compound & symmetry & system & expt. & method & remark & top zone-centre optical mode [1/cm] \\
\hline
Ga3PAs2 & P3m1 & +0.75% biaxial strain in the (0001) plane & - & DFT-PBE & without LO-TO splitting & 340 \\
MnCl$_{2}$ (manganese chloride) & - & sheet & - & LDA+U & without LO-TO splitting & 295 \\
ordered Ge$_{0.75}$Si$_{0.25}$ & P$\bar{3}$m1, no. 164 & +1.6% axial strain along [0001] at fixed cross-section & - & Tersoff (force field) & without LO-TO splitting & 422 \\
tetragonal ZrOS & P4/nmm, no. 129 & - & - & DFT-PBEsol & without LO-TO splitting & 568 \\
InCuO (indium copper oxide) & P$\bar{4}$2m, no. 111 & - & - & DFT-PBEsol & without LO-TO splitting & 659 \\
Gd$_{2}$O$_{3}$ (gadolinium oxide) & P$\bar{4}$m2, no. 115 & - & Gd2O3 (Ia-3): highest zone-centre phonon 569 cm⁻¹ (powder, Raman) & DFT-r2SCAN & without LO-TO splitting & 566 \\
KYF$_{4}$ (potassium yttrium fluoride) & R$\bar{3}$m, no. 166 & - & - & SevenNet-0 (machine-learned potential) & without LO-TO splitting & 427 \\
Bi$_{2}$Te$_{3}$ (bismuth telluride) & - & sheet & - & DFT-PBEsol & without LO-TO splitting & 148 \\